- AlIn3S4 [Pm-3m]: PBEsol lowest optical phonon at the zone centre (negative if imaginary) -92.74 cm⁻¹
- rhombohedral Cd4Zn3S5Te2 [R3m, rhombohedral]: r2SCAN lowest optical phonon at the zone centre (negative if imaginary) 17.74 cm⁻¹
- trigonal Ti3SO5 [P31m, trigonal]: rVV10 (remark: doubtful: two programs disagree under rVV10) lowest optical phonon at the zone centre (negative if imaginary) -67.30 cm⁻¹
- 4H-SnS2 [P63mc], -1% biaxial strain in the (0001) plane: rev-vdW-DF2 lowest optical phonon at the zone centre (negative if imaginary) 28.04 cm⁻¹, mean lattice thermal conductivity at 300 K 9.908 W/(m K), lattice thermal conductivity across the c axis at 300 K 14.02 W/(m K), lattice thermal conductivity along the c axis at 300 K 1.684 W/(m K), mean lattice thermal conductivity at 300 K with a single isotope of each element 10.15 W/(m K); vs experiment: SnS2 (P-3m1): thermal conductivity 3.45 W/(m K) (nanostructure, 16 nm, in the basal plane, 295 K, microfabricated thermoelectric measurement platform)
- monoclinic ordered SnS0.2Se0.8 [C2/m, monoclinic]: PET-MAD-S 1.6 (machine-learned potential) lowest optical phonon at the zone centre (negative if imaginary) -45.12 cm⁻¹
- rhombohedral LaYPS [R3m, rhombohedral]: PET-OMAD-S (machine-learned potential) lowest optical phonon at the zone centre (negative if imaginary) 114.9 cm⁻¹
- orthorhombic cesium vanadium oxide (Cs3VO4) [Imm2, orthorhombic]: PET-OMat-S (machine-learned potential) lowest optical phonon at the zone centre (negative if imaginary) 20.87 cm⁻¹
- tetragonal cadmium mercury zinc sulfide (CdHg2ZnS4) [I-42m, tetragonal]: HSE06 lowest optical phonon at the zone centre (negative if imaginary) 35.15 cm⁻¹